{"formula": "trigonal Cd2 Hg1 S6 Zn3", "sg": "P3m1", "case": "Hg_{Zn}× defect (site 2 of 3), 36 atoms per supercell", "xc": "r2SCAN+D4", "calculated largest gap near EF [eV]": 1.179, "calculated E_LUMO − E_HOMO [eV]": 1.179}
{"formula": "Ag2In2S3Se", "sg": "C2", "case": "Al substituting for In, 1 in 12", "xc": "hybrid DFT (HSE06)", "calculated largest gap near EF [eV]": 1.477, "calculated E_LUMO − E_HOMO [eV]": 1.477}
{"formula": "monoclinic Ge1 In1 S4 Y1", "sg": "P21", "xc": "evGW0@PBEsol", "calculated largest gap near EF [eV]": 2.876, "calculated E_LUMO − E_HOMO [eV]": 2.876}
{"formula": "cubic yttria", "case": "Ba_{Y} defect (site 1 of 2), 1/16 substitution", "xc": "DFT (r2SCAN)", "calculated largest gap near EF [eV]": 4.536, "calculated E_LUMO − E_HOMO [eV]": 0.000, "expt.": "undoped Y2O3 (Ia-3): band gap 5.6 eV (approximate)"}
{"formula": "BaVSnF6", "sg": "P1", "case": "neutral F vacancy (site 5 of 6), 27-atom cell", "xc": "DSH", "remark": "doubtful: the run may have ended in a false, metastable or unconverged electronic or spin state", "calculated largest gap near EF [eV]": 1.656, "calculated E_LUMO − E_HOMO [eV]": 1.656, "total spin magnetic moment of the cell [μ_B]": 10, "highest spin moment of any atom [μ_B]": 2.359}
{"formula": "tetragonal F4 La2 S2 Sr1", "sg": "I4/mmm", "xc": "DSH", "calculated largest gap near EF [eV]": 3.607, "calculated E_LUMO − E_HOMO [eV]": 3.607}
{"formula": "rhombohedral Ga4 In3 P7", "sg": "R3m", "xc": "HSEsol", "calculated largest gap near EF [eV]": 1.511, "calculated E_LUMO − E_HOMO [eV]": 1.511}
{"formula": "triclinic Ag2 Cl5 Mn1", "sg": "P1", "case": "Mn_{Ag}× defect (4-fold site), 32 atoms per supercell", "xc": "hybrid DFT (HSE06)", "remark": "doubtful", "calculated largest gap near EF [eV]": 1.285}
{"formula": "InGa3AlP5", "sg": "Imm2", "case": "As substituting for P (site 3 of 5), 10% As", "xc": "DSH", "calculated largest gap near EF [eV]": 2.145, "calculated E_LUMO − E_HOMO [eV]": 2.145}
{"formula": "monoclinic K1 Na1 O2 Tl2", "sg": "Cm", "xc": "RS-DDH", "calculated largest gap near EF [eV]": 2.328, "calculated E_LUMO − E_HOMO [eV]": 2.328}
{"formula": "CsAgPbF6", "sg": "P312", "xc": "hybrid DFT (HSE06)", "calculated largest gap near EF [eV]": 3.477, "calculated E_LUMO − E_HOMO [eV]": 3.477}
{"formula": "InGa6P2As5", "sg": "Imm2", "case": "neutral Ga vacancy (site 5 of 6), 28-atom cell", "xc": "hybrid DFT (HSE06)", "calculated largest gap near EF [eV]": 0.993, "calculated E_LUMO − E_HOMO [eV]": 0.000}
{"formula": "tetragonal Bi2 Cl1 Gd1 O4", "sg": "P4/mmm", "case": "(001) biaxial strain, ε∥ = -3%", "xc": "hybrid DFT (HSE06)", "calculated largest gap near EF [eV]": 2.767, "calculated E_LUMO − E_HOMO [eV]": 2.767, "highest spin moment of any atom [μ_B]": 6.889, "expt.": "unstrained Bi2 Cl1 Gd1 O4 (P4/mmm): band gap 2.34 eV (powder, diffuse reflectance)"}
{"formula": "johachidolite CaAlB3O7", "xc": "CAM-B3LYP", "calculated largest gap near EF [eV]": 10.47, "calculated E_LUMO − E_HOMO [eV]": 10.47}
{"formula": "rh-indium(III) oxide", "xc": "EV93", "calculated largest gap near EF [eV]": 1.701, "calculated E_LUMO − E_HOMO [eV]": 1.701, "expt.": "band gap 3.0 eV (corundum type, approximate)"}
{"formula": "RbLuO2", "sg": "P63/mmc", "xc": "hybrid DFT (HSE06)", "calculated largest gap near EF [eV]": 5.170, "calculated E_LUMO − E_HOMO [eV]": 5.170}
{"formula": "monoclinic Cd2 S2 Se3 Zn3", "sg": "Cm", "case": "S_{Se}× defect (next to 4 Zn), 30 atoms per supercell", "xc": "DD-r2SCANH", "calculated largest gap near EF [eV]": 2.019, "calculated E_LUMO − E_HOMO [eV]": 2.019}
{"formula": "tetragonal Mn1 O7 Si2 Sr2", "sg": "P-421m", "case": "Si_{Mn}× defect, 48 atoms per supercell", "xc": "HSE12s", "remark": "doubtful: the moment doesn't fit the electron count, so bands are partly filled on this k-mesh", "calculated largest gap near EF [eV]": 3.462, "calculated E_LUMO − E_HOMO [eV]": 0.000, "total spin magnetic moment of the cell [μ_B]": 14.75, "highest spin moment of any atom [μ_B]": 4.346}
{"formula": "tetragonal Cu1 O7 Si2 Sr2", "sg": "P-421m", "case": "La_{Sr} defect, 1/8 substitution", "xc": "hybrid DFT (HSE06)", "remark": "doubtful", "calculated largest gap near EF [eV]": 2.314}
{"formula": "CaV2O5", "sg": "P21/m", "case": "Cd substituting for V, 1 in 8", "xc": "hybrid DFT (HSE06)", "calculated largest gap near EF [eV]": 2.243, "calculated E_LUMO − E_HOMO [eV]": 2.243, "total spin magnetic moment of the cell [μ_B]": 1, "highest spin moment of any atom [μ_B]": 0.774}
{"formula": "monoclinic As1 Bi2 S2", "sg": "C2/m", "case": "Sb_{Bi} defect (3-fold site), Sb doping level: 12.5%", "xc": "DD-r2SCANH", "calculated largest gap near EF [eV]": 0.771, "calculated E_LUMO − E_HOMO [eV]": 0.771}
{"formula": "zinc-blende indium arsenide", "sg": "F-43m", "case": "Ca_{In} defect, 1/16 substitution", "xc": "hybrid DFT (HSE06)", "calculated largest gap near EF [eV]": 0.503, "calculated E_LUMO − E_HOMO [eV]": 0.000, "expt.": "undoped InAs (F-43m): band gap 0.36 eV"}
{"formula": "rhombohedral Br1 I1 Pb1", "sg": "R-3m", "case": "Cl_{I} defect, 1/8 substitution", "xc": "r2SCAN+rVV10", "calculated largest gap near EF [eV]": 2.550, "calculated E_LUMO − E_HOMO [eV]": 2.550}
{"formula": "Ba5Sb4", "sg": "P21/c", "case": "K substituting for Ba (site 1 of 3), 1 in 20", "xc": "DFT (PBEsol)", "calculated largest gap near EF [eV]": 0.249, "calculated E_LUMO − E_HOMO [eV]": 0.000}